Calculations on rhombohedral GaInSc2O6 [R3, #146] with GGA-PBEsol yield a volume of 11.4 Å³/atom. Calculations on In2GaS3 [Immm] (+1.5% biaxial strain in the (001) plane) with PET-OMat-S (machine-learned potential) yield a volume of 22.4 Å³/atom. With GGA-PBE, we obtain for monoclinic Ni3PdGeSi3 [Pm, #6] (+1% uniaxial strain along [010]) a volume of 13.4 Å³/atom. With GGA-PBE, we obtain for cubic perovskite lead metastannate a volume of 14.3 Å³/atom. Experimentally, PbSnO3 (Fd-3m) has a volume of 15.39 Å³/atom (diffraction). With optB88-vdW, we obtain for rhombohedral indium(II) sulfide (InS) [R3m, #160] a volume of 27.1 Å³/atom. In experiments on InS (Pnnm), the volume is 23.29 Å³/atom (diffraction). Calculations on δ-zirconium(II) hydride with rev-vdW-DF2 yield a volume of 9.1 Å³/atom. As measured, ZrH2 (I4/mmm) has a volume of 9.25 Å³/atom (diffraction). Calculations on triclinic NbAgOH3 [P-1, #2] with GGA-PBE yield a volume of 11.8 Å³/atom. With PET-MAD-S 1.6 (machine-learned potential), we obtain for trigonal AlGaBN3 [P3m1, #156] (at 4.5 GPa) a volume of 9.1 Å³/atom. Calculations on trigonal AlGa7As8 [P3m1, #156] with GFN1-xTB (tight binding) yield a volume of 23.7 Å³/atom. Calculations on tetragonal SnTiPb2O6 [I4mm, #107] (at 3 GPa) with PET-OMat-S (machine-learned potential) (remark: doubtful: the cell's symmetry or starting geometry may have kept it from a lower structure) yield a volume of 14.0 Å³/atom. Calculations on orthorhombic PtBeS3 [Cmcm, #63] (at 4 GPa) with PET-OMat-S (machine-learned potential) yield a volume of 17.6 Å³/atom. With GGA-PBEsol, we obtain for rhombohedral bismuth nickel oxide (BiNiO3) [R3c, #161] a volume of 11.1 Å³/atom.